Computed values

[r²SCAN, from the optical spectrum] cubic Pr3SnN (Pm-3m): plasma energy of the free electrons = 4.15 eV
[r²SCAN] hexagonal Hf3Nb2Ga3 (P63/mcm): magnetic moment = 0.00 μB/atom
[r²SCAN] cubic BaHg (Pm-3m): volume = 36.1 Å³/atom
[r²SCAN] tetragonal Zr2Co2In (P4/mbm): largest atomic moment = 1.41 μB, magnetisation = 0.00 T, size of the spin polarisation at Fermi level = 0.00 %, lead of parallel spins over the best other order = -30 meV per magnetic atom
[HSE] K2NiF4-type CaNdAlO4 (I4mm) (remark: 4f levels left out): calculated band gap = 4.69 eV
[HSE] tetragonal BaCuTeF (P4/nmm): volume = 23.3 Å³/atom
[r²SCAN] rhombohedral Ba3Lu4O9 (R3): shear modulus = 58 GPa, Young's modulus = 149 GPa
[r²SCAN] monoclinic SrAl4O7 (C2/c): shear modulus = 53 GPa, Young's modulus = 137 GPa
[DD-RSH-CAM] wurtzite LiCl: calculated band gap = 9.82 eV [measured: LiCl (NaCl structure, Fm-3m): band gap 9.5 eV (approximate value)]
[r²SCAN] monoclinic TlAlF4 (C2/c): volume = 13.6 Å³/atom [measured: TlAlF4 (P4/mmm): volume 13.87 Å³/atom (diffraction)]
[r²SCANh] monoclinic HfO2 (P21/c): magnetic moment = 0.00 μB/atom
[r²SCAN] tetragonal ZnCN2 (I-42d): lattice thermal conductivity along a at 300 K by the Boltzmann equation in r2SCAN = 5.36 W/(m K), lattice thermal conductivity along b at 300 K by the Boltzmann equation in r2SCAN = 5.36 W/(m K), lattice thermal conductivity along c at 300 K by the Boltzmann equation in r2SCAN = 6.47 W/(m K), free path beyond which half of the heat is carried at 300 K by the Boltzmann equation in r2SCAN = 37.0 nm, mean lattice thermal conductivity with one isotope of each element at 300 K by the Boltzmann equation in r2SCAN = 5.82 W/(m K), share of the heat-carrying phonons' scattering that is by four-phonon collisions at 300 K by the Boltzmann equation in r2SCAN = 35.9 %
[perturbation theory (r²SCAN)] half-Heusler ScRhTe, temperature: 600, bands: hse06, carriers: holes, doping: 19: electronic permittivity, as AMSET was given it = 15.1
[r²SCAN] Nb3B4 (Immm), (015) surface: surface energy = 2.93 J/m2
[derived from AMSET without the carriers' screening of phonons (r²SCAN's bands fitted to HSE06's, with spin-orbit coupling), and from the phonons' Boltzmann equation (r²SCAN)] monoclinic Cu2Al2Se3S (C2): peak figure of merit with holes at 600 K for the lattice scaled from 300 K = 0.23
[r²SCAN+rVV10] triclinic Ag2HgGeTeS3(100) (P1): surface energy = 0.36 J/m2
[r²SCAN] Sc3RhC4 (C2/m): magnetic moment = 0.00 μB/atom
[r²SCAN+DMFT at 600 K with a fixed double counting, paramagnetic, from the conductivity under 0.5 eV] hexagonal Mn5Si3 (P63/mcm): plasma energy of the conductivity under 0.5 eV by DMFT = 3.61 eV
[Meep, on r²SCAN+U with the gap of HSE06] crichtonite-type BaMn3Ti18O38: wire-grid extinction ratio at 365 nm = 2.5 dB, wire-grid transmittance at 365 nm = 91 %
[r²SCAN] hexagonal IrAl3 (P63/mmc): density = 7.43 g/cm³, energy above competing phases = -16 meV/atom, cohesive energy = 5.22 eV/atom, states at Fermi level = 0.22 per eV per atom
[strained cells' levels (r²SCAN, without spin-orbit coupling)] orthorhombic MgCd2S3 (Imm2): holes' deformation potential = 1.7 eV
[Boltzmann equation in the hybrid HSE06] tetragonal ordered Mg0.2Hg0.8Te (I-4m2), temperature: 300: mean width of the phonons, as a share of their frequency, at 300 K by the Boltzmann equation in HSE06 = 4.65 %
[r²SCAN] monoclinic Bi2(SeO3)3 (P21/c): volume = 15.6 Å³/atom [measured: volume 15.25 Å³/atom (293 K, diffraction)]
[r²SCAN, of the electrons alone, at long wavelengths] orthorhombic BaIn2Te4 (Cccm): birefringence = 0.421, refractive index = 2.679
[r²SCAN] trigonal BiGaTeO6(11-24) (P-31c): surface energy = 0.91 J/m2
[r²SCAN] hexagonal HfFeGe (P-62m): calculated band gap = 0.00 eV
[HSE] trigonal CaHfBr6 (P-31m): calculated least direct gap = 3.88 eV, calculated band gap with spin-orbit coupling = 3.85 eV
[r²SCAN+rVV10] monoclinic La4GeSbTe2 (P2/m): formation energy = -1.62 eV/atom
[r²SCAN] monoclinic Y6C2O2N(10-1) (C2/m): surface energy = 1.05 J/m2
[r²SCAN] Y6Tl2C (Fm-3m): volume = 26.1 Å³/atom
[HSE] MnO2 (I4/m): strength of the strongest infrared line in HSE06 = 1499 km/mol per formula unit, strength per volume of all the infrared lines in HSE06 = 113.59 km/mol per Å³, share of the strongest infrared line in the strength of all, in HSE06 = 40 %, highest vibration at Γ, without the longitudinal shift, in HSE06 = 833 cm⁻¹ [measured: MnO2 (lambda, delithiated spinel, Fd-3m): highest zone-centre phonon 640 cm⁻¹ (powder, ex situ Raman mapping)]
[r²SCAN] triclinic Zr3SnO8 (P1), temperature: 300, grain: 20: lattice thermal conductivity along c at 300 K by the Boltzmann equation in r2SCAN = 6.10 W/(m K)